WC gives a slab cut parallel to the (11-20) plane of VTaC2 (~9 Å thick ({110} of the parent cubic lattice), outermost V replaced by Hf) a work function of 3.39 eV.

LDA gives MgCuO2 [I41/amd] a volume of 9.1 Å³ per atom.

LDA gives indium substituting for lithium in LiBa3N [P63/mmc] (substitution level 1/6) (remark: doubtful: it includes the strain energy of another functional's geometry) a substitution energy of -1.03 eV.

PBEsol gives the (1 1 1) face of vacancy-ordered double perovskite rubidium hexachloropalladate(IV) (17.1 Å thick) a mean distance to the nearest neighbour of 2.566 Å, a distance between the film's outermost nuclei of 14.10 Å and a shortest distance between two atoms of 2.316 Å.

SevenNet-0 (machine-learned potential) predicts that TiPdGe [P-62m] has a volume of 16.0 Å³ per atom. Measurements on TiPdGe (P-62m) find a volume of 15.52 Å³/atom (293 K, diffraction).

rev-vdW-DF2 gives tellurium substituting for selenium in TaMoS2Se2 [P-6m2] (substitution level 1/8) a substitution energy of 0.77 eV.

PBEsol predicts that phosphorus substituting for silicon in distrontium silicide [Pnma] (12.5% P-doped) has a lattice constant a of 7.930 Å, a lattice constant b of 5.069 Å, a lattice constant c of 9.499 Å, a mean distance from the doped site to its 9 nearest neighbours of 3.360 Å and a change in volume per atom of -0.891 %.

HSE06 gives a two-dimensional (2D) nanosheet of 2H-tungsten telluride (2-layer slab) an electron affinity of 3.51 eV.